In the lab, Bi2O3 (P-421c) shows a volume of 16.91 Å³/atom (diffraction). When Bi2O3 in R-3c is calculated with DFT-PBE, the cell volume per atom is 16.9 A^3/atom. When SiGe in Cm is calculated with PET-OMat-S (machine-learned potential), the cell volume per atom is 21.9 A^3/atom. When Nb4AsP3 in C2 (+2.4% biaxial strain in the (001) plane) is calculated with BLYP, the cell volume per atom is 18.0 A^3/atom. As measured, unstrained RbBr (Fm-3m) has a volume of 40.65 Å³/atom (diffraction). When rock-salt RbBr (biaxial ε∥ = +1%, (001) plane) is calculated with SevenNet-l3i5 (machine-learned potential), the cell volume per atom is 44.4 A^3/atom. We ran LAK on NaFeMnO4 in Imma (uniaxial strain ∥ [001]: +1.5%) (remark: doubtful: the cell may not be fully relaxed) and found that its cell volume per atom is 11.3 A^3/atom. When SnSi7C8 in Cm (at p = 3 GPa) is calculated with DFT-PBEsol, the cell volume per atom is 10.9 A^3/atom. When CuHfTiBi3 in Pmm2 is calculated with PET-OMat-S (machine-learned potential), the cell volume per atom is 22.9 A^3/atom. When Ba3CdNb2O9 in P-3m1 is calculated with SevenNet-0 (machine-learned potential), the cell volume per atom is 15.2 A^3/atom.